W2MoSi4Ge2 (space group #5), (0 0 1) surface, 6.7 Å thick by DFT-r2SCAN → E_vac − EF 4.5 eV
MnCoAl2 (space group P4/mmm), (110) surface, 5.9 Å film by DFT-PBE → E_vac − EF 4.5 eV
ordered Hf0.75Zr0.25O2 (space group #71), (0 1 0) surface, 3.4 Å thick by DFT-PBE → E_vac − EF 5.9 eV
HfZrN2 (space group C2/m), (010) surface, 8.0 Å film by DFT-PBEsol → E_vac − EF 3.3 eV
χ-WCo3, (0001) surface, 6.1 Å thick by DFT-PBE → E_vac − EF 5.1 eV
Cu3Sn (space group #194), (0001) surface, 8.6 Å thick by WC → E_vac − EF 4.5 eV
ZrP2 (space group Pnma), (010) surface, 7.0 Å film by optB88-vdW → E_vac − EF 4.4 eV
TaVC2 (space group #166), (10-10) surface, 4.4 Å thick by DFT-r2SCAN → E_vac − EF 4.1 eV
CuO (space group #131), (1 0 1) surface, 5.1 Å thick by DFT-PBE → E_vac − EF 5.6 eV; vs experiment: CuO (tenorite, C2/c): work function = 5.3 eV
RuTi, (110) surface slab, about 9 Å thick, with aluminum in place of the outermost titanium by DFT-PBE → E_vac − EF 4.6 eV
In5P3Bi2 (space group I-4m2), (100) surface, 6.6 Å film by DFT-PBEsol → E_vac − EF 4.5 eV
hcp Co (space group #194), (0001) surface, 4.0 Å thick by DFT-PBEsol → E_vac − EF 5.1 eV; vs experiment: work function = 5.1 eV (hcp, (0001) face, 300 K, photoemission)